First-principles data

Calculations on Al4 As1 P3 (R3m) (+4.5% shear strain between [0001] and [11-20]) with HSEsol yield a calculated band gap of 1.79 eV. With LDA, we obtain for Mg4Zn3O7 (R-3m) (+0.75% uniaxial strain along [0001]) a calculated band gap of 2.60 eV. Calculations on ilmenite-type LiAsO3 with r2SCAN yield a calculated band gap of 4.60 eV. With GW (G0W0 from PBE), we obtain for rock-salt BaTe (Fm-3m) a calculated band gap of 2.55 eV. With HSE06, we obtain for Al1 Li1 S2 (P3m1) (-3% biaxial strain in the (0001) plane) a calculated band gap of 2.86 eV. With HSE06@PBE, we obtain for Cd1 Te2 Zn1 (P3m1) a calculated band gap of 1.46 eV. With PBE+D3, we obtain for Br1 Cu2 Sb1 (P3m1) a calculated band gap of 0.00 eV. With B3LYP, we obtain for Ge3 Si2 Sn1 (Cm) (Imm2 order) a calculated band gap of 1.22 eV. With PBE, we obtain for a two-dimensional crystal of S3 Se1 Sn2 a calculated band gap of 1.11 eV. With PBE0@PBE, we obtain for O6 Sn1 Sr2 Zr1 (I4/m) a calculated band gap of 6.47 eV. With PBE+D3(BJ), we obtain for Nb1 S1 Se1 (P-6m2) a calculated band gap of 0.00 eV. Calculations on Ge2 Sc2 Te5 (P-3m1) (+2.4% biaxial strain in the (0001) plane, other dimensions held) with HSE06 yield a calculated band gap of 1.13 eV. Calculations on TaNbWC3 (Imm2) with PBEsol yield a calculated band gap of 0.00 eV. With PBEsol, we obtain for Co2PtPd2Ni3 (Pmm2) (+3% shear strain between [001] and [100]) a calculated band gap of 0.00 eV. Calculations on GeO2 (Cc) (-0.75% biaxial strain in the (001) plane) with LDA yield a calculated band gap of 3.23 eV. As measured, unstrained GeO2 (rutile, P42/mnm) has a band gap of 4.68 eV. Calculations on As3 F3 Ga4 (C2) with PBEsol+D3(BJ) yield a calculated band gap of 0.00 eV. Calculations on As1 Bi4 I1 Te4 (C2/m) (+2% biaxial strain in the (100) plane) with PBE+D3(BJ) yield a calculated band gap of 0.00 eV. Calculations on zinc-blende ZnS (F-43m) with GW (G0W0 from PBE) yield a calculated band gap of 3.37 eV. Measurements on ZnS (F-43m) find a band gap of 3.66 eV (β). With HSE06, we obtain for Al1 Bi1 La2 O6 (P4/mmm) a calculated band gap of 0.00 eV. Calculations on Al4 As1 P2 Sb1 (Amm2) with HSE06 yield a calculated band gap of 1.20 eV. With HSE06, we obtain for a two-dimensional crystal of Cl2 I1 P1 Sb2 a calculated band gap of 1.54 eV. With GW (G0W0 from PBE), we obtain for TlAlSe2 (I4/mcm) (+2.25% biaxial strain in the (100) plane) a calculated band gap of 1.24 eV. With PBEsol, we obtain for B20 MnSi (P2_13) (+1.2% uniaxial strain along [110]) a calculated band gap of 0.00 eV. In experiments on unstrained MnSi (P213), the band gap is 0 eV (a metal, no gap). Calculations on Al1 In3 N4 (Pm) (-2.25% uniaxial strain along [010]) with r2SCAN yield a calculated band gap of 0.57 eV. Calculations on Al2 Ga1 N3 (P3m1) with BLYP yield a calculated band gap of 3.40 eV. Experimentally, Al2 Ga1 N3 (alloy, P63mc) has a band gap of 4.87 eV (film, optical transmittance and reflectance). Calculations on Ca1 Cl2 (Fm-3m) (+3% biaxial strain in the (001) plane, other dimensions held) with HSE06+D3(BJ) yield a calculated band gap of 6.18 eV. Experimentally, unstrained Ca1 Cl2 (Pnnm) has a band gap of 10.5 eV (single crystal, XPS and quantum yield). Calculations on SnTi3Se8 (P-4) with BLYP (remark: doubtful: it relaxed to a cell whose proportions differ from the given one's by over 8%) yield a calculated band gap of 0.95 eV. Calculations on Y4MgZnS8 (F-43m) with HSE06@PBE yield a calculated band gap of 2.20 eV. Calculations on lonsdaleite Si with optB86b-vdW yield a calculated band gap of 0.46 eV. In the lab, it shows a band gap of 1.2 eV (4-layer polytype, optical transmission). With r2SCAN, we obtain for Mo1 N1 (P6_3/mmc) (-0.8% biaxial strain in the (10-10) plane) a calculated band gap of 0.00 eV. When unstrained Mo1 N1 (P63mc) is measured, the band gap is 0 eV (a metal, no gap). Calculations on Ag1 Ni1 Sn2 (P-3m1) with r²SCAN+rVV10 yield a calculated band gap of 0.00 eV. With HSE06@PBE, we obtain for a two-dimensional crystal of Mo3 S4 Se2 (+0.5% biaxial strain in its plane) a calculated band gap of 2.31 eV.